DFT results

Formula & Symmetry & Case & Method & Volume per atom [Å3/atom] & lab value \\
\hline
T′-La$_{2}$PdO$_{4}$ & - & - & PET-OMat-S (machine-learned potential) & 15.1 & volume = 14.82 Å³/atom (diffraction) \\
α-B & - & uniaxial [1$\bar{1}$00] strain of -1.5% & PET-MAD-S 1.6 (machine-learned potential) & 7.1 & unstrained B (R-3m): volume = 7.32 Å³/atom (diffraction) \\
Zr$_{3}$GeO$_{8}$ & Pmmm, no. 47 & - & r²SCAN & 12.1 & Zr3GeO8 (I-42m): volume = 10.91 Å³/atom (diffraction) \\
SrTiO$_{3}$ & Amm2, no. 38 & - & PET-OMAD-S (machine-learned potential) & 11.8 & SrTiO3 (Pm-3m): volume = 11.85 Å³/atom (diffraction) \\
SC16 GaAs & - & under 3 GPa & PBE & 21.1 & GaAs (F-43m) at ambient pressure: volume = 22.59 Å³/atom (diffraction) \\
SnGeSi$_{2}$O$_{8}$ & Pm, no. 6 & -1.5% (100) biaxial strain & r²SCAN & 9.1 & - \\
ZnCuIn4O8 & F-43m & - & MACE-MPA-0 (machine-learned potential) & 13.2 & - \\
ordered Hf$_{0.5}$Ti$_{0.5}$S$_{2}$ & P$\bar{3}$m1, no. 164 & -2% (0001) biaxial strain & PET-OMat-S+D3(BJ) (machine-learned potential) & 19.3 & - \\
hexagonal close-packed Ti & - & - & PBEsol & 16.7 & volume = 17.66 Å³/atom (diffraction) \\
Sn7Si5 & P3m1 & - & GFN1-xTB (tight binding) & 28.2 & - \\
MoRu$_{2}$Al & Fm$\bar{3}$m, no. 225 & - & PET-MAD-S 1.6 (machine-learned potential) & 14.2 & - \\
infinite-layer CaCuO$_{2}$ & - & - & PBEsol & 11.5 & - \\
Mn2PBr & P3m1 & - & rVV10 & 22.4 & - \\
BaFe2PAs & I4mm & +1.2% uniaxial strain along [110] & PET-OMat-S (machine-learned potential) & 19.3 & - \\
CrReO$_{6}$ & P4/mmm, no. 123 & under 5 GPa & r²SCAN & 12.1 & - \\
In$_{2}$Mn$_{4}$O$_{9}$ & C2/m, no. 12 & - & PBE+U & 12.6 & - \\